Calculated properties

[DFT (PBEsol)] rock-salt lithium hydride, under 20 GPa: atomic volume = 5.7 Å³/atom [experimental value: LiH (Fm-3m) at ambient pressure: volume 8.16 Å³/atom (diffraction)]
[SevenNet-0 (machine-learned potential)] L11 PtCu, +1.5% [0001] uniaxial strain: atomic volume = 14.1 Å³/atom
[PBEsol+D3] rock-salt SrO [Fm-3m], +0.5% biaxial strain in the (111) plane: atomic volume = 16.7 Å³/atom [experimental value: unstrained SrO (Fm-3m): volume 14.99 Å³/atom (diffraction)]
[DFT (PBEsol)] cubic cadmium fluoride: atomic volume = 13.1 Å³/atom [experimental value: volume 13.03 Å³/atom (diffraction)]
[MS2] AlB2N3 [I-4m2], +0.8% biaxial strain in the (001) plane: atomic volume = 7.3 Å³/atom
[DFT (PBE)] cadmium telluride (CdTe), under 8 GPa: atomic volume = 31.3 Å³/atom [experimental value: CdTe (F-43m) at ambient pressure: volume 34.01 Å³/atom (diffraction)]
[PET-OMAD-S (machine-learned potential)] L12 Cu3Pt: atomic volume = 12.3 Å³/atom
[WC] B2 ZrRu [Pm-3m], +1.5% biaxial strain in the (001) plane: atomic volume = 17.4 Å³/atom [experimental value: unstrained ZrRu (Pm-3m): volume 17.16 Å³/atom (diffraction)]